First-principles data

* AlGaTeSSe [P1]: DFT-LDA computed band gap 0.68 eV
* CuAgIn4Sn4 [Amm2]: HISS computed band gap 0.00 eV
* Zr3In2Al [P4/mmm]: hybrid DFT (HSE06) computed band gap 0.00 eV
* zircon-type VScO₄ [I4₁/amd]: evGW@r2SCAN computed band gap 5.51 eV; vs experimental value: optical gap 3.49 eV (77 K, lowest band of the luminescence excitation spectrum)
* BiLaO₄ [C2/c]: hybrid DFT (HSE06) computed band gap 2.67 eV
* Bi₆Zr₂HfCa₃ [C2/m]: DFT (PBEsol) computed band gap 0.00 eV
* NbTaHf [Imma]: DFT-LDA computed band gap 0.00 eV
* ZnMg₃CdS₂Te₃ [Cm]: hybrid DFT (HSE06) computed band gap 2.15 eV
* BaCa2PSb [P4mm]: hybrid DFT (HSE06) computed band gap 2.22 eV
* ZnMg₂O₃ [Immm], +2.4% shear strain between [010] and [100]: LMBJ computed band gap 4.87 eV
* Ba2Rh [P-3m1], on the lattice of Ba2Au: DFT (r2SCAN) computed band gap 0.00 eV
* ZrS₂ [R3̄m], at 0.5 GPa: HSE06+D3(BJ) computed band gap 1.15 eV; vs experimental value: ZrS2 (phase not stated) at ambient pressure: band gap 1.7 eV (bulk)
* ZrCaO₃ [R3c]: DFT-LDA computed band gap 4.47 eV
* AlInMgO₄ [Imma]: OFR2 computed band gap 2.82 eV
* ZnTe [P63mc], at 4 GPa: hybrid DFT (HSE06) computed band gap 2.55 eV; vs experimental value: ZnTe (F-43m) at ambient pressure: band gap 2.2 eV (approximate)
* TiSrN₂ [P4/nmm]: EV93 computed band gap 1.00 eV; vs experimental value: band gap 1.63 eV (polycrystal, optical absorption edge)